With HSE06, we obtain for CuSbS (Pnma) a volume of 22.9 Å^3/atom.
Calculations on CdIn2SiAs4 (I-42m) with HSE06+D3 yield a net magnetic moment μ of 0.00 μB per atom.
With r2SCAN+rVV10, we obtain for alpha-quartz BeF2 (P3121) a volume of 10.5 Å^3/atom. Measurements on it find a volume of 11.21 Å³/atom (100 K, diffraction).
Calculations on HfCoAs (Pnma) with PBEsol yield a bulk modulus B of 198 GPa.
With r²SCAN, we obtain for Sc2C (P-3m1) a formation energy of -0.55 eV per atom.
Calculations on Mg on Ta's site in AlTaO4 (Pbcn) with the study of a defect (r2SCAN, against HSE06's band edges, with one trapped carrier's self-interaction removed) yield an E_form (mid-gap Fermi level, growth conditions favoring the defect) of 2.09 eV and a formation energy of the defect on its preferred site (Fermi level at midgap, most favourable chemical potentials) of 2.09 eV.
With a search for surface states (r2SCAN), we obtain for rutile SnO2 (P42/mnm) (remark: may differ on a face or cut of like energy) a computed Eg(surface, semilocal) of 1.29 eV.
With r²SCAN, we obtain for neutral V_{O} in K2ZrO3 (Pnma) a total magnetic moment difference (cell with one vacancy minus perfect cell) of 0.00 Bohr magnetons.